Al2BaS2Se2 (Cccm)
functional: PBEsol
calculated maximum gap around the Fermi energy: 3.251 eV
calculated energy gap between occupied and unoccupied states: 3.251 eV

Cd7Se2Te5 (R3m)
functional: HSE06
calculated maximum gap around the Fermi energy: 1.104 eV
calculated energy gap between occupied and unoccupied states: 1.104 eV
lab value: Cd7Se2Te5 (alloy, F-43m): band gap 1.39 eV (film, 295 K, band-edge)

1T-HfS2 (P-3m1), Pt_Hf center, 1 out of 9
functional: r2SCAN+rVV10
calculated maximum gap around the Fermi energy: 1.408 eV
calculated energy gap between occupied and unoccupied states: 1.408 eV
lab value: undoped HfS2 (CdI2-type layered hexagonal, P-3m1): band gap 2.01 eV (single crystal, 300 K, optical absorption)

AlGa2In2As5 (I-4m2), Pb_In center, 1 out of 6
functional: r2SCAN+rVV10
calculated maximum gap around the Fermi energy: 0.390 eV
calculated energy gap between occupied and unoccupied states: 0.000 eV

PtHf3S8, 2D slab
functional: r2SCAN
calculated maximum gap around the Fermi energy: 1.486 eV
calculated energy gap between occupied and unoccupied states: 1.486 eV

Cd2Ba2Sb3 (C2/m), Zn_Cd center (site 1 of 2), 1 out of 8
functional: HSE06
calculated maximum gap around the Fermi energy: 0.459 eV
calculated energy gap between occupied and unoccupied states: 0.459 eV

InCs2F5 (P4/mmm), neutral Vac_In center, simulation box of 32 atoms
functional: r2SCAN+rVV10
calculated maximum gap around the Fermi energy: 5.242 eV
calculated energy gap between occupied and unoccupied states: 0.258 eV

VInO4 (Pnc2), neutral In_V center, simulation box of 24 atoms
functional: DD-PBE0
calculated maximum gap around the Fermi energy: 2.564 eV
calculated energy gap between occupied and unoccupied states: 0.000 eV

cinnabar-type HgSe, Pb_Hg center, 1 out of 12
functional: evGW0@r2SCAN
calculated maximum gap around the Fermi energy: 1.235 eV
calculated energy gap between occupied and unoccupied states: 1.235 eV
lab value: undoped HgSe (F-43m): band gap 0.0 eV (zero-gap material)

Ge5Si3 (P-4m2)
functional: LDA
calculated maximum gap around the Fermi energy: 0.320 eV
calculated energy gap between occupied and unoccupied states: 0.320 eV

Cd6S5Se (P2/m), Br_S center (site 3 of 3), 1 out of 10
functional: HSE06
calculated maximum gap around the Fermi energy: 0.761 eV
calculated energy gap between occupied and unoccupied states: 0.000 eV

SnPb4S4Se (C2/m), neutral Vac_S center (next to 6 Pb), simulation box of 30 atoms
functional: HSE06
calculated maximum gap around the Fermi energy: 0.684 eV
calculated energy gap between occupied and unoccupied states: 0.684 eV

Rb2Mn3O4 (P-1)
functional: HSE06
remark: not the ground state
calculated maximum gap around the Fermi energy: 1.321 eV
calculated energy gap between occupied and unoccupied states: 1.321 eV
largest atomic spin magnetic moment: 4.260 μ_B

MgCd3Se2Te2 (Cmm2), Al substituting for Cd (site 1 of 2), 1 in 12
functional: MVS
calculated maximum gap around the Fermi energy: 2.091 eV
calculated energy gap between occupied and unoccupied states: 0.000 eV

K2Li2SeTe (P4mm), P substituting for Te, 1 in 4
functional: r2SCAN
calculated maximum gap around the Fermi energy: 2.443 eV
calculated energy gap between occupied and unoccupied states: 0.000 eV

SnSiGe2 (Pmm2), Pb_Sn center (site 3 of 3), doped with 12.5% lead
functional: HISS
calculated maximum gap around the Fermi energy: 0.599 eV
calculated energy gap between occupied and unoccupied states: 0.599 eV